- orthorhombic NiTiGe2 (Pmn21), -1.5% biaxial strain in the (001) plane: PBEsol average volume per atom 14.0 Å³ per atom
- ZnAl2GeO6 (P-6m2), at 3 GPa: rev-vdW-DF2 average volume per atom 10.3 Å³ per atom
- tetragonal Ni6CoFe7 (P4/mmm), +1.2% uniaxial strain along [001]: MACE-MPA-0 (machine-learned potential) average volume per atom 11.5 Å³ per atom
- trigonal Ge2C (P3m1): LDA average volume per atom 14.3 Å³ per atom
- trigonal PbNi2Co2Ge (P3m1): PBEsol average volume per atom 13.0 Å³ per atom
- tetragonal Sn3Ca2BaO9 (P4/mmm): rigid-ion Morse (force field) average volume per atom 13.3 Å³ per atom
- cubic Hf2BiKO6 (Fm-3m): r²SCAN+SOC average volume per atom 13.9 Å³ per atom
- rhombohedral ordered Zn0.5Cd0.5S0.5Se0.5 (R3m): PBEsol average volume per atom 23.6 Å³ per atom
- Pb3SSeTe (P3m1): AM05 average volume per atom 29.3 Å³ per atom
- hexagonal ReVTe4 (P-6m2), at 0.5 GPa: rVV10 average volume per atom 26.3 Å³ per atom
- HfCoNiSi2 (I-4m2), -2.4% biaxial strain in the (001) plane: PBEsol average volume per atom 12.7 Å³ per atom
- tetragonal ordered Hf0.25Zr0.75O2 (P-42m), -2% biaxial strain in the (110) plane: PET-OMat-S (machine-learned potential) average volume per atom 11.2 Å³ per atom
- monoclinic Mo2WCr3N6 (Cm), -2% uniaxial strain along [010]: SevenNet-l3i5 (machine-learned potential) average volume per atom 9.2 Å³ per atom
- rhombohedral SnPbI6 (R3), -1.6% uniaxial strain along [11-20]: MACE-MPA-0+D3(BJ) (machine-learned potential) average volume per atom 41.3 Å³ per atom
- TaSiC2 (P3m1), +1% biaxial strain in the (0001) plane: PET-OMat-S (machine-learned potential) average volume per atom 12.6 Å³ per atom
- orthorhombic VS (Cmcm): PBEsol average volume per atom 12.8 Å³ per atom; vs expt.: VS (P63/mmc): volume = 14.21 Å³/atom (diffraction)
- orthorhombic AlCu9PtIr (Imm2), -1.5% biaxial strain in the (001) plane: MACE-MPA-0 (machine-learned potential) average volume per atom 12.6 Å³ per atom
- monoclinic Pt3TeSe5 (Cm): PBE+D3(BJ) average volume per atom 20.5 Å³ per atom
- tetragonal CoMnLi2As2 (P-4m2), -0.8% uniaxial strain along [100]: PBE (remark: doubtful) average volume per atom 15.0 Å³ per atom
- monoclinic ordered PdNiSi0.5Ge1.5 (Pm), +1.5% biaxial strain in the (001) plane: PBEsol average volume per atom 14.4 Å³ per atom
- TiTaSi4 (F222), -1% biaxial strain in the (010) plane: PBEsol average volume per atom 13.9 Å³ per atom
- rhombohedral ordered Sn0.125Si0.875 (R3m), +1% biaxial strain in the (0001) plane: PBE average volume per atom 22.5 Å³ per atom
- fluorite-type CoSi2, +0.8% biaxial strain in the (110) plane: GFN1-xTB (tight binding) average volume per atom 13.8 Å³ per atom; vs expt.: unstrained CoSi2 (Fm-3m): volume = 12.87 Å³/atom (diffraction)
- trigonal Al3AsSb2 (P3m1), -3% biaxial strain in the (11-20) plane: LDA average volume per atom 25.3 Å³ per atom
- LiSbS2 (C2/c), -0.5% biaxial strain in the (100) plane: PBEsol average volume per atom 19.5 Å³ per atom
- tetragonal Sb2S2Te (I4/mmm), at 2 GPa: PBE+D3 average volume per atom 25.1 Å³ per atom
- NaLaHf2O6 (P4/mmm): MACE-MPA-0 (machine-learned potential) average volume per atom 13.8 Å³ per atom
- tetragonal ordered Hf0.75Zr0.25O2 (I-42m), -1.5% biaxial strain in the (100) plane: PET-MAD-S 1.6 (machine-learned potential) average volume per atom 10.9 Å³ per atom
- orthorhombic Co2C (Pnnm), +1.2% biaxial strain in the (001) plane: PET-OMAD-S (machine-learned potential) average volume per atom 8.9 Å³ per atom; vs expt.: unstrained Co2C (Pnnm): volume = 9.38 Å³/atom (diffraction)
- ZrNi3 (Pm-3m): LDA average volume per atom 12.2 Å³ per atom; vs expt.: ZrNi3 (P63/mmc): volume = 13.13 Å³/atom (diffraction)
- hexagonal ordered Hf0.5Zr0.5 (P-6m2), at 1.5 GPa: MACE-MPA-0 (machine-learned potential) average volume per atom 22.7 Å³ per atom
- hexagonal GeTiO4 (P63mc): PBEsol average volume per atom 22.6 Å³ per atom